A (010) film of La5RuSn2 (about 12 Å thick (on the ordered crystal's own axes), with Y for the outermost La) was studied in hybrid DFT (HSE06), where its computed band gap equals 0.00 eV.

Within BEEF-vdW, a thin film exposing the (110) face of Ta₅Mo₄Co (about 9 Å thick) is found to have a computed band gap of 0.00 eV.

Within r²SCAN+SOC, the (110) surface of BaY4In5 (P4/mmm) (5.3 Å film) is found to have a computed band gap of 0.00 eV.

Within mTASK, InGa₄PAs₄ (Imm2, No. 44) is found to have a computed band gap of 1.45 eV.

the (010) Ag₂HgSiS₃Se surface (Cm, No. 8) (3.9 Å film) was studied in hybrid DFT (HSE06), where its computed band gap equals 1.59 eV.

Within mTASK, the (100) surface of AgCl (P42/mnm) (3.5 Å film) is found to have a computed band gap of 3.45 eV. As measured, bulk AgCl (Fm-3m) has a band gap of 3.2 eV (indirect).

Within hybrid DFT (HSE06), Ba₂Bi₂O₅ (Pnma, No. 62) is found to have a computed band gap of 3.24 eV.

Within HISS, the (010) YHOS surface (P2₁/m, No. 11) (7.7 Å film) is found to have a computed band gap of 4.47 eV.

the (110) ScZrN₂ surface (P4/mmm, No. 123) (9.0 Å film) was studied in r²SCAN+SOC, where its computed band gap equals 0.00 eV.

the (001) K2NiF4-type Sr₂CrO₄ surface (12.6 Å film) was studied in DFT (LDA), where its computed band gap equals 0.00 eV. As measured, Sr2CrO4 (I4/mmm) has a band gap of 0.3 eV (film, in-plane optical conductivity).

Ag₂CuIn₄ (C2/m, No. 12) was studied in hybrid DFT (HSE06), where its computed band gap equals 0.00 eV.

TiSiGe (Pm, No. 6) was studied in DFT (r2SCAN), where its computed band gap equals 0.00 eV.

Within WC, BaCaMgMoO6 (F-43m) is found to have a computed band gap of 2.10 eV.

Within hybrid DFT (HSE06), the (11-20) BaMg₂Au surface (R3m, No. 160) (9.6 Å film) is found to have a computed band gap of 0.00 eV.

Within hybrid DFT (HSE06), the (11-20) surface of KYO2 (P63/mmc) (5.1 Å film) is found to have a computed band gap of 2.73 eV.

Within hybrid DFT (HSE06), Zn₃Hg₅Se₄Te₄ (Cm, No. 8) is found to have a computed band gap of 0.19 eV.

Mg₃Ir₂Cu (Cmmm, No. 65) was studied in DFT (PBEsol), where its computed band gap equals 0.00 eV.

The (10-11) surface of NbMo6 (R-3m) (7.6 Å film) was studied in SCAN+rVV10, where its computed band gap equals 0.00 eV.

A thin film exposing the (110) face of platinum digermanide (about 11 Å thick, with Ni for the outermost Pt) was studied in hybrid DFT (HSE06), where its computed band gap equals 0.00 eV.

Within DFT (r2SCAN), the (11-20) surface of Pb4SSe2Te (R3m) (8.7 Å film) is found to have a computed band gap of 1.45 eV.

A thin film exposing the (11-20) face of FrLuS₂ (about 8 Å thick (on the ordered crystal's own axes)) was studied in HISS, where its computed band gap equals 3.54 eV.

A thin film exposing the (100) face of Ta₄W (about 7 Å thick ({210} on the underlying cubic axes), with Mo for the outermost Ta) was studied in DFT (PBEsol), where its computed band gap equals 0.00 eV.

Within DFT (PBEsol), Hf₄Mn₂Ir₄NiPtAl₄ (I-42m, No. 121) is found to have a computed band gap of 0.00 eV.

Within hybrid DFT (HSE06), NdCuAl3 (I4mm) is found to have a computed band gap of 0.00 eV.